Calculations on hafnium indium carbide MAX phase (space group P6_3/mmc, hexagonal) (uniaxial [1-100] strain of -1%) with DFT (r2SCAN) yield a density of states within about 0.2 eV of the Fermi level of 0.235 states/eV per atom, an energy relative to the unstrained cell of 1.508 meV/atom and a uniaxial stress, positive in tension of -2.743 GPa.
Calculations on Ru1 Ti4 (space group R-3m, rhombohedral) with BEEF-vdW yield a reflectance at 589 nm of 58.61 %, a refractive index at 589 nm of 3.892, an extinction coefficient at 589 nm of 3.699, a refractive index at 193 nm of 0.907 and an extinction coefficient at 193 nm of 2.329.
With DFT-PBEsol, we obtain for Li1 Pt1 Sr2 (space group R3m, rhombohedral) (remark: without LO-TO splitting) a highest zone-center phonon frequency of 416 cm⁻¹.
With TASK, we obtain for D019 Fe3Ga a net magnetic moment of 1.9 μB per atom.
With hybrid DFT (HSE06), we obtain for NiAs-type beryllium selenide (external pressure of 6 GPa) a change in volume of -5.438 %.
Calculations on C4H11NO2 (space group P21/c) (at 3 GPa) with DFT (LDA) yield a mean electron effective mass of 1.24 electron masses.
With DFT (r2SCAN), we obtain for Al1 Rh6 Zr1 (space group P4/mmm, tetragonal) ((001) biaxial strain, ε∥ = +2%, ε⊥ = 0) a calculated band gap of 0.0 eV.
Calculations on Ag1 Hg1 O2 P1 S2 (space group C2, monoclinic) with SG4 yield a hole mass (harmonic mean over directions) of 0.804 m_e.
With DFT-PBEsol, we obtain for Hf3 In1 N1 (space group Pm-3m, cubic) a reflectance at 589 nm of 42.48 %, a refractive index at 589 nm of 3.901, an extinction coefficient at 589 nm of 1.763, a refractive index at 193 nm of 1.688 and an extinction coefficient at 193 nm of 2.050.
Calculations on K1 O2 Y1 (space group R-3m, rhombohedral) with DFT-PBEsol yield a density of 4.219 g/cm³, a mean distance to the nearest neighbour of 2.411 Å, a lattice constant a of 3.437 Å, a lattice constant c of 18.46 Å and a mean distance from the Y site to its 6 nearest neighbours of 2.292 Å. In experiments on K1 O2 Y1 (R-3m), a = 3.47, c = 18.6 Å (α-NaFeO2 type).
Calculations on neptunium diarsenide (space group Cmce, orthorhombic) with DFT (r2SCAN) yield a volume of 23 Å³ per atom. In the lab, NpAs2 (P4/nmm) shows a volume of 20.95 Å³/atom (diffraction).
With DFT (r2SCAN), we obtain for Ag1 B1 Pt1 (space group P-3m1, trigonal) (uniaxial [11-20] strain of -1%) a mean transverse strain of 0.920 %.
With optB88-vdW, we obtain for Al5 Sn3 (space group P4/mmm, tetragonal) a volume of 22 Å³ per atom.
With OFR2, we obtain for Rh6 Ta7 (space group R-3m, rhombohedral) a density of states within about 0.4 eV of the Fermi level of 0.851 states/eV per atom.
With PET-OMAD-S (machine-learned potential), we obtain for GeSi2O6 (space group C222) (+1.6% biaxial strain in the (001) plane) a volume of 15 Å³ per atom.
Calculations on Ag1 Al2 Li1 Se4 (space group I-4, tetragonal) with DFT-PBEsol yield a shear modulus (Hill average) of 17.88 GPa, a Young's modulus (Hill average) of 47.79 GPa, an elastic constant C11 of 65.71 GPa, an elastic constant C12 of 38.80 GPa and an elastic constant C13 of 42.19 GPa.
With MACE-MPA-0 (machine-learned potential), we obtain for PdAsSe (space group P213) a formation energy of -0.4 eV per atom.
Calculations on Ga1 Sn2 Zr1 (space group I4/mmm, tetragonal) with DFT-PBEsol yield a density of states within about 0.2 eV of the Fermi level of 0.649 states/eV per atom and a mean Fermi velocity of 4.533 10⁵ m/s.
With DFT (r2SCAN), we obtain for Ir3Si (space group Fm-3m) a density of 17.69 g/cm³, a mean distance to the nearest neighbour of 2.641 Å, a lattice constant a of 6.100 Å and a mean distance from the Ir site to its 8 nearest neighbours of 2.641 Å. When Ir3Si (SeTl type, I4/mcm) is measured, the density is 18.52 g/cm³.
With PET-OMat-S (machine-learned potential), we obtain for Al3 Rh2 (space group P-3m1, trigonal) a formation energy of -0.8 eV per atom.
With DFT (r2SCAN), we obtain for Ti2InN MAX phase ((0001) in-plane biaxial strain of +1.5%) a volume of 15 Å³ per atom.
With HSE06+D3(BJ), we obtain for C10H16N2O3Te4 (space group C2/c) a calculated smallest direct gap of 2.565 eV and a hole mass (harmonic mean over directions) of 4.643 m_e.
With MACE-MPA-0 (machine-learned potential), we obtain for Ag3 Ni5 (space group Pmm2, orthorhombic) a shear modulus (Hill average) of 42.10 GPa, a Young's modulus (Hill average) of 113.7 GPa, a Poisson's ratio (Hill average) of 0.350, a longitudinal speed of sound in a polycrystal of 4.394 km/s, a transverse speed of sound in a polycrystal of 2.112 km/s and an elastic Debye temperature of 296.4 K.
With DFT (r2SCAN), we obtain for TiNb3W3Al (space group R3) (+0.75% uniaxial strain along [11-20]) a lattice constant c of 8.814 Å, a density of 11.27 g/cm³, a mean distance to the nearest neighbour of 2.617 Å, a shortest distance from Ti to its first shell of neighbours of 2.837 Å, a longest distance from Ti to its first shell of neighbours of 2.874 Å and a mean transverse strain of -0.220 %.